{"formula": "Ba₃CrO₉Ta₂", "sg": "P3̄m1", "case": "-2% uniaxial strain along [0001]", "xc": "GGA-PBEsol", "average volume per atom [A^3/atom]": 12.9}
{"formula": "tetragonal BaO₄W", "case": "started as C2/c", "xc": "GGA-PBEsol", "remark": "doubtful: a label or description may not fit the structure that was computed", "average volume per atom [A^3/atom]": 16.4}
{"formula": "SnBiS", "sg": "C2/m", "case": "at 6 GPa", "xc": "r2SCAN+rVV10", "average volume per atom [A^3/atom]": 26.3}
{"formula": "MgZn5O6", "sg": "C222", "case": "-1.6% biaxial strain in the (010) plane", "xc": "PET-OMAD-S (machine-learned potential)", "average volume per atom [A^3/atom]": 11.7}
{"formula": "CoFeMnPt", "sg": "Imm2", "xc": "GGA-PBEsol", "average volume per atom [A^3/atom]": 11.9}
{"formula": "ordered Cd₀.₇₅Zn₀.₂₅S₀.₇₅Se₀.₂₅", "sg": "P4/mmm", "xc": "GGA-PBEsol", "average volume per atom [A^3/atom]": 19.6}
{"formula": "C14 Os₂Y", "sg": "P6₃/mmc", "case": "+3.6% biaxial strain in the (0001) plane", "xc": "PET-OMAD-S (machine-learned potential)", "average volume per atom [A^3/atom]": 18.0}
{"formula": "Nb₂Ti", "sg": "P6₃/mmc", "xc": "r²SCAN", "average volume per atom [A^3/atom]": 18.5}
{"formula": "Cu₅Rh", "sg": "P4/mmm", "xc": "PET-OMat-S (machine-learned potential)", "average volume per atom [A^3/atom]": 12.3}
{"formula": "Ca₄O₅Zn", "sg": "I4", "xc": "GGA-PBEsol", "average volume per atom [A^3/atom]": 12.8}
{"formula": "Co₃MnPt₂", "sg": "C2/m", "case": "+0.75% uniaxial strain along [010]", "xc": "HSE", "remark": "doubtful: the cell isn't fully relaxed", "average volume per atom [A^3/atom]": 14.0}
{"formula": "Sb₃Te₄", "sg": "P6₃/m", "xc": "GGA-PBEsol", "average volume per atom [A^3/atom]": 31.9}
{"formula": "C16H8F6O6S2", "sg": "P-1", "case": "at 6 GPa", "measured": "C16H8F6O6S2 (P-1) at ambient pressure: volume = 11.34 Å³/atom (100 K, diffraction)", "xc": "HSE06+D3", "average volume per atom [A^3/atom]": 9.1}
{"formula": "Zn2InSb2", "sg": "I4/mmm", "case": "+2.4% biaxial strain in the (110) plane", "xc": "vdW-DF-cx", "average volume per atom [A^3/atom]": 24.7}
{"formula": "Cu₈Ge", "sg": "I4/mmm", "case": "at 10 GPa", "xc": "r²SCAN", "average volume per atom [A^3/atom]": 11.2}
{"formula": "Ti2ZrRuN4", "sg": "P-6m2", "case": "at 9 GPa", "xc": "GGA-PBEsol", "average volume per atom [A^3/atom]": 9.9}
{"formula": "F₁₄In₂SbSc₃", "sg": "Imm2", "xc": "GGA-PBEsol", "average volume per atom [A^3/atom]": 15.0}
{"formula": "Co₄NiRuTi₄", "sg": "P4/mmm", "xc": "r²SCAN", "average volume per atom [A^3/atom]": 12.6}
{"formula": "ordered Cd₀.₂Mg₀.₈O", "sg": "I4/mmm", "xc": "GGA-PBEsol", "average volume per atom [A^3/atom]": 10.3}
{"formula": "Al₅Co₂Sc", "sg": "I4/mmm", "xc": "N12", "average volume per atom [A^3/atom]": 14.4}
{"formula": "Hg₃Pb₂SSe₄", "sg": "R3m", "xc": "DFT-LDA", "remark": "doubtful: the cells may differ in a second way, such as a distortion that only some of them made, so their differences needn't come from the stated change", "average volume per atom [A^3/atom]": 28.4}
{"formula": "Mo₂W₅", "sg": "R3̄m", "xc": "GGA-PBEsol", "average volume per atom [A^3/atom]": 15.6}
{"formula": "AlCa₂NS₂", "sg": "Cmc2₁", "xc": "r²SCAN", "average volume per atom [A^3/atom]": 21.2}
{"formula": "BeMg₃Te₄", "sg": "P4̄m2", "xc": "GGA-PBEsol", "average volume per atom [A^3/atom]": 30.3}
{"formula": "A15 Nb3Si", "sg": "Pm-3n", "case": "+1.2% biaxial strain in the (111) plane", "measured": "unstrained Nb3Si (Pm-3m): volume = 18.79 Å³/atom (diffraction)", "xc": "PET-OMat-S (machine-learned potential)", "average volume per atom [A^3/atom]": 17.1}
{"formula": "Br₃CsMn", "sg": "P6₃/mmc", "case": "+1% biaxial strain in the (0001) plane", "measured": "unstrained Br3CsMn (P63/mmc): volume = 32.76 Å³/atom (diffraction)", "xc": "PBEsol+U", "remark": "not the ground state", "average volume per atom [A^3/atom]": 32.9}
{"formula": "YScGaN3", "sg": "Imm2", "xc": "GGA-PBEsol", "average volume per atom [A^3/atom]": 11.8}
{"formula": "CaCu₂In", "sg": "R3̄m", "xc": "MACE-MPA-0 (machine-learned potential)", "average volume per atom [A^3/atom]": 21.4}
{"formula": "orthorhombic BeN₂Si", "case": "-0.5% biaxial strain in the (010) plane", "measured": "unstrained BeN2Si (Pna21): volume = 8.36 Å³/atom (diffraction)", "xc": "GGA-PBEsol", "average volume per atom [A^3/atom]": 8.3}
{"formula": "Al₁₀TiW", "sg": "P312", "case": "+1.5% biaxial strain in the (0001) plane", "xc": "r²SCAN", "remark": "doubtful", "average volume per atom [A^3/atom]": 15.9}
{"formula": "K2ScInO4", "sg": "P-6m2", "case": "-1% biaxial strain in the (0001) plane", "xc": "PET-OMat-S (machine-learned potential)", "average volume per atom [A^3/atom]": 14.3}
{"formula": "CdGa4P4S", "sg": "R3m", "case": "+1.5% biaxial strain in the (10-10) plane", "xc": "GGA-PBEsol", "average volume per atom [A^3/atom]": 21.3}